DFT results

HSE06 predicts that AlB₇N₈ (space group P3m1) (+1% (0001) biaxial strain, out-of-plane dimension fixed) has a calculated band gap E_g of 4.88 eV.

PBEsol gives Rb₂InScS₄ (space group P2/m) a θ_D^el of 298.1 K.

optB86b-vdW gives In₂Al₂PAs₃ (space group R3m) a calculated E_g^dir of 0.659 eV.

HSE06 gives SrCu₅ (space group F4̄3m) (in the SrAu₅ lattice) a DOS within ~0.2 eV of E_F of 0.407 states/eV per atom.

Stillinger-Weber (force field) predicts that Cd₃Hg₃Se₅Te (space group P3m1) ((101̄0) in-plane biaxial strain of -0.5%) has a softest optical mode frequency at q = 0 (negative if unstable) of 24.86 1/cm.

PBEsol gives famatinite (Cu₃SbS₄) (under uniaxial strain of +1% in the [100] direction) an atomic volume of 19.0 A^3/atom. When unstrained Cu3SbS4 (I-42m) is measured, the volume is 19.49 Å³/atom (diffraction).

SevenNet-l3i5 (machine-learned potential) gives WNb₂VC₄ (space group Pmm2) an atomic volume of 10.7 A^3/atom.

Tersoff (force field) predicts that SiGe (space group Imm2) (external pressure of 1.5 GPa) has an atomic volume of 22.2 A^3/atom.

r2SCAN predicts that Ca3CdF8 (space group Pm-3m) has an atomic volume of 13.4 A^3/atom.

PBEsol gives cubic CsCdCl₃ a ν_H of 0.304, a longitudinal sound velocity v_l (polycrystalline) of 3.734 km/s, an aggregate shear-wave velocity V_S of 1.983 km/s and a θ_D^el of 216.6 K.

SevenNet-l3i5+D3(BJ) (machine-learned potential) predicts that pyrite-type GeN₂ ((001) in-plane biaxial strain of +0.5%) has a strain-induced change in total energy of 0.726 meV atom⁻¹ and a direction-averaged in-plane stress σ_ip (positive for tension) of 2.607 GPa.

PBEsol gives PtCuAl₂ (space group I4̄m2) an electrical resistivity at 300 K of 8.4 μΩ·cm.

MS2 gives Sr₂CuAg (space group P4/mmm) a DOS within ~0.2 eV of E_F of 0.792 states/eV per atom and a Fermi velocity averaged over the Fermi surface of 4.799 10⁵ m/s.

PBEsol gives Hf₂O (space group P3̄m1) an electrical resistivity at 300 K of 20.0 μΩ·cm.

TPSS predicts that Pd₅Pt₃Si₄ (space group I4̄2m) has an E_form of -0.62 eV atom⁻¹.

MACE-MPA-0 (machine-learned potential) predicts that Ge3Si6C (space group Cm) (+3% uniaxial strain along [001]) (remark: without LO-TO splitting) has a highest optical phonon frequency at Γ of 456 1/cm.

HSE06 predicts that CaSnSe2 (space group P4/mmm) (remark: doubtful: it includes the strain energy of another functional's geometry) has an excess enthalpy over a mechanical mixture of Fm3̄m SnSe and Fm3̄m CaSe of 85.45 meV atom⁻¹.

r2SCAN gives YZr₃N₄ (space group Pm3̄m) a DOS within ~0.2 eV of E_F of 0.282 states/eV per atom, a G_H of 162.9 GPa, an isotropic Young's modulus in the Voigt–Reuss–Hill (VRH) scheme of 398.1 GPa, a c11 of 499.1 GPa, a c12 of 108.2 GPa and a c44 of 144.3 GPa.

HSE06 gives Ga₃AlPAs₃ (space group P3m1) ((0001) in-plane biaxial strain of -2%) a calculated band gap E_g of 1.70 eV.

LDA predicts that MgLaScCd (space group F-43m) (+2% uniaxial strain along [100]) has a DOS within ~0.2 eV of E_F of 1.179 states/eV per atom, a Fermi velocity averaged over the Fermi surface of 2.574 10⁵ m/s, a strain-induced change in total energy of 1.768 meV atom⁻¹ and an axial stress under uniaxial loading (tensile positive) of 1.106 GPa.

HSE06 predicts that CoNi₂Ga (space group P4/mmm) (in the PtNi₂Ga lattice) has a calculated band gap E_g of 0.00 eV.

PBEsol gives BaZnGe (space group P6₃/mmc) ((0001) in-plane biaxial strain of +0.8%) a DOS within ~0.2 eV of E_F of 0.264 states/eV per atom, a strain-induced change in total energy of 0.973 meV atom⁻¹ and a direction-averaged in-plane stress σ_ip (positive for tension) of 0.763 GPa.

PBEsol predicts that In4P3N (space group Cm) has a calculated band gap E_g of 0.00 eV.

HISS gives Fr4Na4Te3Se (space group I4mm) (+3% uniaxial strain along [110], other dimensions held) a calculated band gap E_g of 2.63 eV.

Stillinger-Weber (force field) gives Zn6S3SeTe2 (space group P3m1) (remark: without LO-TO splitting) a highest optical phonon frequency at Γ of 442 1/cm.

MACE-MPA-0+D3(BJ) (machine-learned potential) gives AgBO₂ (space group C2/c) a softest optical mode frequency at q = 0 (negative if unstable) of 79.22 1/cm.

BEEF-vdW predicts that hexagonal LiO (space group P6₃/mmc) has an atomic volume of 8.3 A^3/atom. When LiO (P63/mmc) is measured, the volume is 8.47 Å³/atom (diffraction).

r2SCAN+rVV10 predicts that magnesiocoulsonite (MgV₂O₄) (under uniaxial strain of -0.8% in the [001] direction) (remark: not the ground state) has an atomic volume of 10.5 A^3/atom. In the lab, unstrained MgV2O4 (Fd-3m) shows a volume of 10.66 Å³/atom (diffraction).

LDA gives Ni₄LiCu (space group P2/m) a total magnetic moment per atom of 0.24 μB per atom.

PBEsol gives Bi4O7 (space group P-1) (+2% biaxial strain in the (001) plane) a softest optical mode frequency at q = 0 (negative if unstable) of 39.62 1/cm.

LDA predicts that AgMg₄Zn (space group Cmmm) has a calculated band gap E_g of 0.00 eV.

optB88-vdW gives Na₂TiSe₃ (space group Imm2) an E_form of -1.10 eV atom⁻¹.